Calculated properties

trigonal MgHg₂Te₃ (magnesium mercury telluride) in #156; HSE06 hybrid DFT; theoretical VBM–CBM gap: 0.59 eV
monoclinic ZrSnPtSe₆ (zirconium tin platinum selenide) in #8; HSE06+D3(BJ); theoretical VBM–CBM gap: 1.07 eV
cubic LiAg₃ intermetallic in #221, with the lattice vectors of PtAg₃; DFT-LDA; theoretical VBM–CBM gap: 0.00 eV
tetragonal Sc₄ZrRh intermetallic in #123; HISS; theoretical VBM–CBM gap: 0.00 eV
spinel hafnium(IV) nitride; evGW@r²SCAN; theoretical VBM–CBM gap: 1.66 eV; vs measured: Hf3N4 (I-43d): band gap = 2.05 eV (soft X-ray absorption and emission spectroscopy)
monoclinic Au₅Sn intermetallic in #5; MS-B86bl; theoretical VBM–CBM gap: 0.00 eV; vs measured: Au5Sn (R32): band gap = 0 eV (a metal, no gap)
tetragonal FrRbK₂OBr₂ in #107, with the lattice vectors of FrRbK₂OI₂; DSH; theoretical VBM–CBM gap: 4.29 eV
triclinic H₂SeCl in #1, at a pressure of 2 GPa; HSE06+D3(BJ); theoretical VBM–CBM gap: 3.81 eV
orthorhombic La₂Ni₈SiGe in #71; r2SCAN meta-GGA; theoretical VBM–CBM gap: 0.00 eV
rhombohedral Al₂NP in #160, at a pressure of 5 GPa; HSE06 hybrid DFT; theoretical VBM–CBM gap: 0.33 eV
tetragonal CuNb₂Sb₃ (copper niobium antimonide) in #115, uniaxial strain ε = +0.75% along [001]; rev-vdW-DF2; theoretical VBM–CBM gap: 0.00 eV
orthorhombic Bi₂OS₂ in #72; HISS+SOC (remark: doubtful: the k-points may have missed a band edge, or a crossing of bands); theoretical VBM–CBM gap: 1.80 eV; vs measured: Bi2OS2 (P4/nmm): optical gap = 0.99 eV (from a Tauc plot that assumes a direct transition, at an unstated temperature, by diffuse reflectance, on a powder)